We ran G₀W₀@r2SCAN on orthorhombic scandium oxyiodide (ScOI) (No. 59) and found that its minimum direct gap from r²SCAN-based G₀W₀ is 4.56 eV and its minimum direct gap minus fundamental gap from G0W0 on top of r2SCAN is 0.17 eV. When cubic CsMgNbO4 (No. 216) is calculated with G₀W₀@r2SCAN, the minimum direct gap from r²SCAN-based G₀W₀ is 6.61 eV and the minimum direct gap minus fundamental gap from G0W0 on top of r2SCAN is 0.04 eV. When tetragonal Rb2PdS6 (No. 84) (start: r²SCAN) is calculated with G₀W₀@r2SCAN, the minimum direct gap from r²SCAN-based G₀W₀ is 2.64 eV and the minimum direct gap minus fundamental gap from G0W0 on top of r2SCAN is 0.13 eV. Measurements on SiP2 (Pnma) find a smallest direct gap of 2.26 eV (orthorhombic layered, polarisation-resolved reflectance contrast). When o-silicon diphosphide (No. 62) (start: r²SCAN) is calculated with G₀W₀@r2SCAN, the minimum direct gap from r²SCAN-based G₀W₀ is 2.41 eV and the minimum direct gap minus fundamental gap from G0W0 on top of r2SCAN is 0.00 eV. We ran G₀W₀@r2SCAN on tetragonal KBaMgF5 (No. 129) (start: r²SCAN) and found that its minimum direct gap from r²SCAN-based G₀W₀ is 10.16 eV and its minimum direct gap minus fundamental gap from G0W0 on top of r2SCAN is 0.05 eV. As measured, LiGaS2 (Pna21) has a band gap of 4.15 eV (orthorhombic Pna21, single crystal, optical absorption). When orthorhombic lithium thiogallate (LiGaS2) (No. 33) (start: r²SCAN) is calculated with G₀W₀@r2SCAN, the minimum direct gap from r²SCAN-based G₀W₀ is 4.95 eV and the minimum direct gap minus fundamental gap from G0W0 on top of r2SCAN is 0.00 eV. When orthorhombic RhAsS (No. 29) (start: r²SCAN) is calculated with G₀W₀@r2SCAN, the minimum direct gap from r²SCAN-based G₀W₀ is 2.24 eV and the minimum direct gap minus fundamental gap from G0W0 on top of r2SCAN is 0.33 eV. When orthorhombic YWN3 (No. 40) (start: r²SCAN) is calculated with G₀W₀@r2SCAN, the minimum direct gap from r²SCAN-based G₀W₀ is 2.60 eV and the minimum direct gap minus fundamental gap from G0W0 on top of r2SCAN is 0.17 eV.